r2SCAN meta-GGA gives the strontium calcium arsenide SrCa₂As₂ (space group P3̄m1) a volume of 30.6 A^3/atom.
r2SCAN with independent particles and HSE06's gap, where absorption reaches 1 per μm predicts that the yttrium beryllium scandium oxide YBeScO₄ (space group Pnma) (gap: HSE06, wavelength: 589, thickness: 500) has a photon energy at which the absorption coefficient reaches 1 μm⁻¹ of 6.37 eV.
r2SCAN+rVV10 gives CsK₂BP₂ (space group I4/mmm) a theoretical density of 2.35 g cm⁻³ and a cohesive energy (E_coh) of 3.17 eV atom⁻¹.
r2SCAN meta-GGA predicts that Heusler Co₂HfGa has a ΔH_f of -0.46 eV atom⁻¹.
DFT (PBE) predicts that intermetallic Np₂Pd₂In (space group P4/mbm) has a volume of 22.6 A^3/atom.
r2SCAN meta-GGA gives LiGaSi2O6 (space group C2) a ΔH_f of -2.65 eV atom⁻¹.
r2SCAN meta-GGA predicts that the lithium tin silicide Li₉Sn₂Si (space group Pm) has a net spin moment of 0.00 μB/atom.
r2SCAN+rVV10 gives the thallium rhenium bromide Tl₂ReBr₆ (space group I4/m) a net spin moment of 0.00 μB/atom.
r2SCAN meta-GGA gives the cesium rhenium hydride CsReH₈ (space group C2/m) a theoretical density of 3.81 g cm⁻³, an energy above the convex hull of competing phases of 38 meV per atom and a cohesive energy (E_coh) of 2.85 eV atom⁻¹.
r2SCAN meta-GGA gives Li2InAlS4 (space group Pc) a theoretical density of 2.76 g cm⁻³, an energy above the convex hull of competing phases of -1 meV per atom and a cohesive energy (E_coh) of 3.93 eV atom⁻¹.
r2SCAN meta-GGA gives the nickel cadmium hydride Ni₃CdH (space group Pm3̄m) a theoretical density of 9.32 g cm⁻³, an energy above the convex hull of competing phases of 50 meV per atom, a cohesive energy (E_coh) of 3.44 eV atom⁻¹ and an electronic DOS g(E_F) of 0.89 per eV per atom.
DFT (PBE) predicts that intermetallic YMgCu₄ (space group F4̄3m) has a net spin moment of 0.00 μB/atom.
HSE06 hybrid DFT gives lanthanum fluoride (LaF₃) (space group Pmmn) a theoretical min. direct gap of 8.81 eV. In experiments on LaF3 (P-3c1), the band gap is 11.2 eV (at an unstated temperature).
r2SCAN meta-GGA predicts that the calcium rhenium nitride Ca₃ReN₃ (space group P6₃/m) has a volume of 17.1 A^3/atom.
r2SCAN meta-GGA predicts that the silver palladium fluoride Ag₂PdF₆ (space group P3̄m1) has a net spin moment of 0.00 μB/atom.
DFT (PBE) predicts that K2NiP2 (space group Cmcm) has a net spin moment of 0.00 μB/atom.
r2SCAN fit to orders predicts that the rubidium mercury fluoride RbHgF₄ (space group I4₁/amd) (transition: Néel) has a θ_CW (fit to energies of magnetic configurations) of -163 K, a spin-wave bandwidth from exchange constants fitted to magnetic orderings of 84 meV and a spin-wave velocity v_sw from exchange constants fitted to different magnetic orders of 59.5 km s⁻¹.
HSE06 hybrid DFT gives barite-type potassium perchlorate a theoretical min. direct gap of 7.94 eV, a theoretical density of 2.42 g cm⁻³ and an energy above the convex hull of competing phases of 69 meV per atom. In the lab, it shows a band gap of 6.0 eV (approximate value) and a density of 2.5298 g/cm³ (orthorhombic, 298 K).
DFT (PBE) predicts that barium neodymium niobate (Ba₂NdNbO₆) (space group I4/m) (spin polarization neglected) has a theoretical density of 6.26 g cm⁻³. Measurements on Ba2NdNbO6 (Fm-3m) find a density of 6.534 g/cm³.
r2SCAN meta-GGA gives LiLaTc2O6 (space group Pmc21) a theoretical density of 6.17 g cm⁻³ and a cohesive energy (E_coh) of 5.81 eV atom⁻¹.
r2SCAN+D4 gives bismuth pentafluoride (BiF₅) (space group C2/c) a net spin moment of 0.00 μB/atom.
r2SCAN+rVV10 gives chalcopyrite silver indium telluride a volume of 33.5 A^3/atom. When it is measured, the volume is 33.02 Å³/atom (diffraction).
r2SCAN+U gives LaCr3O6 (space group C2/m) a theoretical min. direct gap of 3.17 eV.
r2SCAN+rVV10 gives SiAsH (space group P2₁3) a ΔH_f of -0.02 eV atom⁻¹.